Simulation summary

Q: What does DD-r2SCANH with spin-orbit coupling give for orthorhombic LaInO3 (at the r²SCAN equilibrium geometry)?
A: The calculated E_g is 5.24 eV.

Experiment gives LaTi2Al20 (Fd-3m) a volume of 17.52 Å³/atom (298 K, diffraction).
Q: What does r2SCAN+D3 give for LaTi2Al20 (Fd-3m)?
A: The average volume per atom is 16.8 Å3/atom.

When InN (P63mc) is measured, the band gap is 0.7 eV (wurtzite, 298 K, approximate).
Task: estimate the HSEsol result for InN (indium nitride).
Answer: calculated E_g 0.74 eV

Q: What does r2SCAN0 give for the Ni-Sn compound Ni3Sn4 (C2/m)?
A: The bulk modulus is 125 GPa.

Experimentally, SrSe (Fm-3m) has a = 6.24 Å (NaCl type).
Q: What does r2SCAN meta-GGA give for rock-salt SrSe (Fm-3m)?
A: The a is 6.276 angstrom.

In the lab, HfPd3 (P63/mmc) shows a = 5.606, c = 9.211 Å (TiNi3 type).
Q: What does HSE06+D3 give for D024 HfPd3?
A: The a is 5.536 angstrom and the lattice parameter c is 9.087 angstrom.

Experiment gives Na2S (Fm-3m) a C44 of 21.3 GPa (antifluorite).
Q: What does HSE06 hybrid DFT give for antifluorite Na2S?
A: The elastic stiffness constant C33 is 57.3 GPa, the elastic stiffness constant C44 is 18.6 GPa and the elastic stiffness constant C66 is 18.6 GPa.

Measurements on CuP2 (P21/c) find a = 5.8, b = 4.806, c = 7.526 Å (X-ray diffraction, on the paper's own axes).
Task: estimate the vdW-DF2 result for CuP2 (P21/c) (remark: it relaxed far from the starting structure).
Answer: a 5.756 angstrom, unit-cell parameter b 5.101 angstrom, lattice parameter c 8.094 angstrom and interaxial angle β 108.39 °

In experiments on LiF (Fm-3m), the bulk modulus is 67.1 GPa (NaCl structure, 298 K, adiabatic).
Task: estimate the vdW-DF2 result for LiF (lithium fluoride).
Answer: bulk modulus 69 GPa

Experimentally, ZnTe (F-43m) has a refractive index of 3.06 (zincblende, single crystal, at 589 nm, 298 K).
Q: What does HSE06 hybrid DFT give for ZnTe (zinc telluride) (based on the r²SCAN-rVV10 crystal structure) (remark: on the structure from r²SCAN+rVV10, of the electrons alone, at long wavelengths)?
A: The real part of the refractive index is 2.71 and the birefringence δ is 0.000.

Task: estimate the r2SCAN+D4 result for CeCu2Si2 (cerium copper silicide) (I4/mmm).
Answer: formation energy -0.62 eV/atom

As measured, Ca(OH)2 (P-3m1) has a C33 of 33.6 GPa (portlandite, single crystal, Brillouin spectroscopy), a C44 of 11.4 GPa (single crystal, Brillouin scattering) and a C66 of 35 GPa (single crystal, Brillouin scattering).
Task: estimate the LAK result for Ca(OH)2 (P-3m1).
Answer: elastic stiffness constant C33 56.8 GPa, elastic stiffness constant C44 15.9 GPa and elastic stiffness constant C66 39.3 GPa